DFT results

[PET-OMat-S (machine-learned potential)] B2NSb (R3m): mean atomic volume = 12 Å3/atom
[MS-B86bl] chalcopyrite MgGeSb2, at 1.5 GPa: mean atomic volume = 31 Å3/atom
[LDA] ordered Zn0.2Hg0.8S0.4Te0.6 (R3m): mean atomic volume = 28 Å3/atom
[r2SCAN] CuScSe2 (P-42_1m): mean atomic volume = 20 Å3/atom
[PET-OMAD-S (machine-learned potential)] InLi2Ca (Fm-3m): mean atomic volume = 21 Å3/atom
[HSE03] ordered InP0.5Sb0.5 (R3m): mean atomic volume = 30 Å3/atom
[MACE-MPA-0 (machine-learned potential)] zinc monoxide (P6_3mc): mean atomic volume = 12 Å3/atom
[r2SCAN] CuTi3 (Pm-3n): mean atomic volume = 15 Å3/atom; vs experiment: CuTi3 (P4/mmm): volume = 15.53 Å³/atom (diffraction)